Computed values

GeSi5 (C2/m), -1% uniaxial strain along [001] by GGA-PBE => calculated smallest direct gap 0.681 eV
PdNi3 (No. 65), -3.6% biaxial strain in (100), no Poisson relaxation by GGA-PBEsol => density of states within about 0.2 eV of the Fermi level 1.532 states/eV per atom, spin polarisation near the Fermi level -74.89 %, largest spin moment on one atom 0.699 μB, energy relative to the unstrained cell 53.22 meV/atom, mean in-plane stress, positive in tension -22.27 GPa
cubic perovskite YAlO3 by GGA-PBE => hole mass (harmonic mean over directions) 0.731 m_e, shear modulus (Hill average) 136.9 GPa, Young's modulus (Hill average) 334.3 GPa, elastic constant C11 365.4 GPa, elastic constant C12 117.0 GPa
Cs6TiVO7 (No. 7) by PBE+U => lattice constant a 7.309 Å, lattice constant b 10.07 Å, lattice constant c 12.44 Å, β of the conventional cell 124.8 °
In2O (No. 224) by r²SCAN => volume 21.3 Å³/atom
Ru3PtNi3Ge4 (No. 156), (0001) plane strained biaxially by -0.75% by MACE-MPA-0 (machine-learned potential) => energy relative to the unstrained cell 1.466 meV/atom, mean in-plane stress, positive in tension -2.195 GPa
LaBiFe2O6 (No. 146), (0001) plane strained biaxially by +0.8% by HSE => net magnetic moment 1.00 μB/atom
Ti3MoCN3 (No. 38), (001) plane strained biaxially by -2% by GGA-PBEsol => density of states within about 0.2 eV of the Fermi level 0.323 states/eV per atom, energy relative to the unstrained cell 18.87 meV/atom, mean in-plane stress, positive in tension -16.11 GPa
RuNiGeSi (No. 4), +0.5% uniaxial strain parallel to [010] by PET-OMat-S (machine-learned potential) => volume 13.0 Å³/atom
CsCl-type PdMg (No. 221) by r²SCAN => density of states within about 0.2 eV of the Fermi level 0.412 states/eV per atom, mean Fermi velocity 6.392 10⁵ m/s, melting point 1682 K
MnB2 (No. 191) by SevenNet-l3i5 (machine-learned potential) (remark: not the ground state) => bulk modulus 216 GPa; vs experiment: bulk modulus 169.9 GPa (powder, X-ray diffraction in a diamond anvil cell)
Na4AgF3Br2 (No. 71), -1% uniaxial strain parallel to [010] by PET-MAD-S 1.6+D3(BJ) (machine-learned potential) => volume 17.7 Å³/atom
CdCuCo4O8 (No. 216) by GGA-PBE => volume 10.2 Å³/atom
D022 TaAl3 by PBE+SOC => density of states within about 0.2 eV of the Fermi level 0.149 states/eV per atom
ReSSe, sheet by rSCAN => calculated band gap 0.00 eV
quartz-type BPO4 (No. 152) by HSE06@PBE => calculated smallest direct gap 9.399 eV
Al8As7Sb (No. 6), +1.2% uniaxial strain parallel to [010] by GGA-PBEsol => volume 23.8 Å³/atom
β-Si3N4 (P63/m), -1% uniaxial strain along [0001] by GGA-PBEsol => lowest optical phonon at the zone centre (negative if imaginary) 176.4 cm⁻¹, mean electronic relative permittivity 4.298; vs experiment: unstrained Si3N4 (P63/m): electronic permittivity 4
ZrPt3Se8 (No. 10) by r2SCAN+rVV10 => calculated band gap 0.00 eV
GaAl2BP4 (No. 156) by PET-MAD-S 1.6 (machine-learned potential) => formation energy -0.41 eV/atom
Pb6C5Ge (No. 25) by GGA-PBEsol => volume 20.1 Å³/atom
Pb2TaSnO6 (P4/mmm) by LAK => density of states within about 0.2 eV of the Fermi level 0.300 states/eV per atom
Ga2AlBN4 (No. 6) by HSE06@PBE => calculated smallest direct gap 4.271 eV
B2 TiRu (Pm-3m), at 4.5 GPa by LDA => calculated band gap 0.00 eV; vs experiment: TiRu (B2, Pm-3m) at ambient pressure: band gap 0 eV (a metal, no gap)